C12H20CoN2O12 (C2/m), at 0.5 GPa by rVV10 (remark: without LO-TO splitting) => highest phonon wavenumber at q = 0 (without LO–TO splitting) 3356 cm-1
MgO6Sc2Si (R-3, no. 148) by GW (G0W0 from r2SCAN) => calculated direct gap Eg,dir 7.326 eV
mercury zinc sulfide Hg3Zn2S5 (R3m, no. 160), (11-20) in-plane biaxial strain of +2% by r2SCAN => mean atomic volume 23.8 A^3/atom
francium potassium niobium oxide FrK2NbO4 (I-42m, no. 121), [110], [001] shear strain component = +3% by SCAN => calculated Eg 4.09 eV
ScPdLiAl (F-43m), on the lattice of ScNiLiAl by HSE06 => electronic density of states near the Fermi level (within about 0.2 eV) 0.574 states/eV per atom, avg. Fermi velocity vF 4.197 10⁵ m/s, Voigt–Reuss–Hill shear modulus 59.06 GPa, polycrystalline Young's modulus (Hill) 155.1 GPa, single-crystal elastic constant C11 192.2 GPa, single-crystal elastic constant C12 111.2 GPa
calcium iron iridium germanide CaFeIrGe2 (I-4m2, no. 119) by HSE06 => total magnetic moment per atom 0.43 Bohr magnetons per atom
NiSbSe4 (C2/m, no. 12), 1 GPa by r2SCAN+rVV10 => longest Se–neighbour distance in the first coordination sphere 2.438 Å, volume change -2.511 %
V-Mn-Co-Ni compound VMnCoNi (Pmmm, no. 47) by LDA => magnetocrystalline anisotropy energy (positive for an easy axis) -0.013 meV atom⁻¹, Ku -0.198 MJ/m³, orbital magnetic moment of the most magnetic element 0.015 μB, Poisson's ratio from the Hill-averaged bulk and shear moduli 0.276, speed of sound (longitudinal, polycrystalline) 7.145 km s⁻¹, polycrystalline transverse sound velocity 3.972 km s⁻¹
BrLu3O4 (P4/mmm, no. 123) by MACE-MPA-0 (machine-learned potential) (remark: doubtful: the cell is unstable against strain in DFT) => single-crystal elastic constant C11 206.3 GPa, single-crystal elastic constant C12 68.87 GPa, single-crystal elastic constant C13 29.80 GPa, single-crystal elastic constant C33 158.8 GPa, single-crystal elastic constant C44 -28.93 GPa
rutile VO2 (P42/mnm), -1.5% uniaxial strain along [110] by HSE12 => total magnetic moment per atom 0.33 Bohr magnetons per atom
As2GePb (I-42d, no. 122) by mBEEF (remark: doubtful: it relaxed to a cell whose proportions differ from the given one's by over 8%) => mean atomic volume 27.4 A^3/atom
titanium vanadium germanide TiVGe2 (Pmm2, no. 25), (100) in-plane biaxial strain of -3% by LAK => electronic density of states near the Fermi level (within about 0.2 eV) 0.672 states/eV per atom, avg. Fermi velocity vF 3.608 10⁵ m/s
CrB-type ScSi, 2 GPa by HSE06 => electronic density of states near the Fermi level (within about 0.2 eV) 0.374 states/eV per atom, avg. Fermi velocity vF 6.199 10⁵ m/s
calcite-type BFeO3 (R-3c, no. 167), under uniaxial strain of -1% in the [0001] direction by SevenNet-0 (machine-learned potential) => mean atomic volume 9.3 A^3/atom [lab value: unstrained BFeO3 (R-3c): volume 8.95 Å³/atom (diffraction)]
Y4IrSe3 (Cmmm) by SevenNet-0 (machine-learned potential) => formation energy from the elements -1.59 eV per atom
In7GaP5Sb3 (R3m), +0.75% biaxial strain in the (0001) plane by PBEsol => energy difference ΔE with respect to the unstrained lattice 1.107 meV atom⁻¹, mean in-plane stress σ∥ (positive = tensile) 0.844 GPa